Formula	Space group	System	expt.	Method	Result
Rb2NbCl6	Fm-3m	S substituting for Cl, 1 in 24	-	r²SCAN	lattice constant a 10.09 Å; average distance from the impurity site to its closest neighbour 2.191 Å; change in average atomic volume 0.410 %
Ca2Au3Ga4Al	P-4m2	-	-	r²SCAN	lattice constant a 4.164 Å; lattice constant c 11.45 Å
NbW6Mo	Cmmm	-	-	r²SCAN	lattice constant a 6.354 Å; unit-cell edge length b 9.002 Å; lattice constant c 4.499 Å
MgSiO3 post-perovskite	Cmcm	Nb substituting for Si, 1 in 12	-	HSE	lattice constant a 2.719 Å; unit-cell edge length b 9.134 Å; lattice constant c 6.719 Å; average distance from the impurity site to the 6 nearest atoms 2.004 Å; change in average atomic volume 3.126 %
WMoSSe₃	P2/m, #10	substitutional Cl on the Se site (site 3 of 3), substitution level 1/12	-	r²SCAN+D3(BJ)	lattice constant a 5.643 Å; unit-cell edge length b 3.250 Å; lattice constant c 12.91 Å; average distance from the impurity site to the 3 nearest atoms 2.494 Å; change in average atomic volume -0.650 %
TlNi3O6	C2/m	-	-	GGA-PBEsol	lattice constant a 4.872 Å; unit-cell edge length b 8.446 Å; lattice constant c 6.543 Å; crystal density 6.069 g cm⁻³; mean nearest-neighbour distance 1.970 Å; β (conventional cell) 104.4 degrees
Rb₃OI	Pm3̄m, #221	substitutional Br on the I site, substitution level 1/7	-	r²SCAN	lattice constant a 5.562 Å; average distance from the impurity site to the 12 nearest atoms 3.888 Å; change in average atomic volume -0.719 %
La-Pd compound La₃Pd₄	R3̄, #148	-	-	r²SCAN	lattice constant a 14.02 Å; lattice constant c 5.803 Å
Y₂Rh₅As₂ (yttrium rhodium arsenide)	P4/mmm, #123	-	-	r²SCAN	lattice constant a 4.182 Å; lattice constant c 8.801 Å
Mo₂STe₃	P6̄m2, #187	substitutional Nb on the Mo site (site 1 of 3), substitution level 1/12	-	r²SCAN+rVV10	lattice constant a 3.455 Å; lattice constant c 27.44 Å; average distance from the impurity site to the 6 nearest atoms 2.517 Å; change in average atomic volume 0.475 %
Cr	Pm-3n	Na substituting for Cr (12-fold site), 1 in 32	-	r²SCAN	lattice constant a 4.533 Å; average distance from the impurity site to the 12 nearest atoms 2.623 Å; change in average atomic volume 1.644 %
hexagonal lanthanum oxide	P3̄m1, #164	substitutional Pb on the La site, substitution level 1/18	-	r²SCAN	lattice constant a 3.930 Å; lattice constant c 6.140 Å; average distance from the impurity site to the 7 nearest atoms 2.590 Å; change in average atomic volume -0.051 %
Ra₂CuPoO₆	Fm3̄m, #225	substitutional Br on the Po site, substitution level 1/4	-	r²SCAN	lattice constant a 8.338 Å; average distance from the impurity site to the 6 nearest atoms 1.825 Å; change in average atomic volume -1.406 %
orthorhombic LaYO3	Pnma	Lu substituting for La, 25% Lu	-	HSE	lattice constant a 6.002 Å; unit-cell edge length b 8.475 Å; lattice constant c 5.845 Å; average distance from the impurity site to the 6 nearest atoms 2.316 Å; change in average atomic volume -2.078 %
SrNiSi₃ (strontium nickel silicide)	I4mm, #107	-	a = 4.193 Å (X-ray powder diffraction)	r²SCAN	lattice constant a 4.173 Å; lattice constant c 9.776 Å; crystal density 4.499 g cm⁻³; mean nearest-neighbour distance 2.488 Å; shortest interatomic distance d_min 2.326 Å
Ca-Cu-Zn compound CaCu₄Zn₂	-	(101) surface slab, around 8 Å in thickness, indices relative to the ordered structure's axes	-	GGA-PBEsol	lattice constant a 6.372 Å; unit-cell edge length b 8.062 Å; mean nearest-neighbour distance 2.469 Å; geometric thickness (center to center of the outermost atoms) 5.979 Å